Simulation summary

Crystal; Space group; Case; Theory; Remark; Result; observed
V2Ni2ZnO8; Cmce; -; PBEsol+SOC; -; "maximum site-projected spin moment 1.510 Bohr magnetons; maximum absolute site-resolved orbital moment m_orb 0.145 Bohr magnetons"; -
AgAuPtY; I-4m2; -; DFT-PBEsol; -; lowest zone-centre optic mode frequency (negative when imaginary) 93.97 cm-1; -
SnHfF6; Fm-3m; -; GLLB-SC; -; calculated E_gap 7.48 eV; -
Rb2ClBr; P4/mmm; -; DFT-HSE06; -; "mass per unit volume 2.987 g cm⁻³; average nearest-neighbor distance ⟨dNN⟩ 3.413 Å; length of lattice vector a 4.828 Å; c-axis length 6.826 Å; mean distance between the rubidium site and the 6 closest atoms 3.414 Å"; -
VTiC2; P-6m2; -; DFT-PBEsol; -; "mass per unit volume 4.647 g cm⁻³; average nearest-neighbor distance ⟨dNN⟩ 2.021 Å; length of lattice vector a 3.501 Å; c-axis length 4.135 Å; mean distance between the vanadium site and the 4 closest atoms 2.033 Å"; -
Cu3CsSSe; P3m1; -; HSE03; -; calculated E_gap 2.65 eV; -
HgCd5S4Te2; P3m1; -; PET-OMat-S (machine-learned potential); -; mean atomic volume 29.5 A^3/atom; -
AuKTe; P63/mmc; -; mBEEF; -; mean atomic volume 31.6 A^3/atom; volume = 30.36 Å³/atom (diffraction)
magnesium sulphate; I-4; -; DFT-HSE06; -; "mass per unit volume 1.896 g cm⁻³; average nearest-neighbor distance ⟨dNN⟩ 1.536 Å; length of lattice vector a 5.252 Å; c-axis length 7.643 Å; mean distance between the sulfur site and the 4 closest atoms 1.458 Å"; MgSO4 (phase not stated): density = 2.96 g/cm³
CsLiHgF6; P3m1; -; DFT-r2SCAN; without LO-TO splitting; highest optical phonon frequency at Γ 482 cm-1; -
ZnMgO2; P4/mmm; uniaxially strained by +1% along [110]; PET-OMAD-S (machine-learned potential); -; mean atomic volume 9.6 A^3/atom; -
LiThNSe; R-3m; +6.75% shear strain between [11-20] and [1-100]; PBE0-1/3; -; calculated E_gap 4.05 eV; -
InLuY2Mg2; P-3m1; -; MACE-MPA-0 (machine-learned potential); -; formation enthalpy -0.26 eV/atom; -
CrHfC; P3m1; -; MACE-MPA-0 (machine-learned potential); -; mean atomic volume 12.8 A^3/atom; -
Pt3S2; R32; -; DFT-r2SCAN; -; "mass per unit volume 12.62 g cm⁻³; average nearest-neighbor distance ⟨dNN⟩ 2.397 Å; length of lattice vector a 6.144 Å; c-axis length 7.840 Å; mean distance between the platinum site and the 8 closest atoms 2.605 Å"; -
Ir2VTa; I-4m2; same cell size and shape as TaCoIr2; DFT-HSE06; -; lowest zone-centre optic mode frequency (negative when imaginary) 138.1 cm-1; -